Simulation summary

As measured, Ni (Fm-3m) has a saturation moment per atom of 0.6 μB (bulk value). Calculations on γ-Ni with DFT (PBE) yield a magnetic moment of 0.62 Bohr magnetons per atom. Calculations on Cd$_2$SSe in #31 with r2SCAN meta-GGA yield a calculated electronic band gap of 1.18 eV. With rSCAN, we obtain for Br$_2$CsISn perovskite in #123 a cell volume per atom of 42.8 Å^3/atom. Calculations on a Cl substitutional on Te in Cd$_3$Se$_3$TeZn in #156 (site fraction 1/4) with DFT (PBEsol) yield a substitution energy E$_{sub}$ of 0.41 eV. Calculations on ScAlN2 in Cm (under +1.5% of biaxial strain in the (10-10) plane ({211} on the underlying cubic axes)) with DFT (PBE) yield a calculated largest E$_g$ near the Fermi energy of 2.935 eV and a calculated gap between the highest occupied and lowest unoccupied levels of 2.935 eV. With DFT-LDA, we obtain for a neutral Ti-on-Ge antisite in GeMg$_2$O$_6$Ti in #146 (40-atom simulation cell, with respect to the elemental phases) (remark: doubtful: it includes the strain energy of another functional's geometry) an E$_{form}$ of -4.50 eV. Calculations on NiCu5 in C2/m with DFT (PBEsol) yield an E$_f$ of 0.00 eV per atom. Calculations on a neutral vacant O site (4-fold site) in Hf$_3$O$_8$Ti in #121 (24-atom simulation cell, with respect to the elemental phases) with DFT-LDA yield an E$_{form}$ of 6.27 eV. Calculations on Al$_3$GaPSb$_3$ in #38 with PBE+D4 yield a G$_{Hill}$ of 34.05 GPa and a polycrystalline Young's modulus (Hill) of 85.99 GPa. With rev-vdW-DF2, we obtain for a nanosheet of STeW in #164 (1 monolayer) (remark: doubtful) an electron affinity (EA) of 3.26 eV. When Cs2O (R-3m) is measured, the formation enthalpy is -346 kJ/mol (anti-CdCl2 type). With r2SCAN meta-GGA, we obtain for Cs$_2$O in #166 (remark: doubtful: it includes the strain energy of another functional's geometry) an E$_f$ of -1.13 eV per atom. With r2SCAN meta-GGA, we obtain for a neutral vacant Si site (site 2 of 4) in Ni$_3$PdSi$_4$ in #6 (32-site supercell) an average DOS within approximately ±0.4 eV of the Fermi level of 0.268 states/eV per atom. With DFT (PBE), we obtain for a neutral vacant Si site (site 1 of 4) in GeN$_8$Si$_4$Sn in #6 (28-site supercell) an average outward relaxation of the first-neighbor shell around the defect of 0.018 Å and a largest host-atom relaxation distance of 0.318 Å. Calculations on HgZnTe2 in P3m1 with DFT (PBE) yield a cell parameter a of 4.536 Å and a lattice parameter c of 22.33 Å. As measured, O2Zr (P42/nmc) has a volume of 11.13 Å³/atom (diffraction). With SevenNet-0 (machine-learned potential), we obtain for O$_2$Zr in #137 a cell volume per atom of 11.8 Å^3/atom. With r2SCAN meta-GGA, we obtain for MgPbSeTe in #160 a cell parameter a of 4.244 Å and a lattice parameter c of 21.32 Å.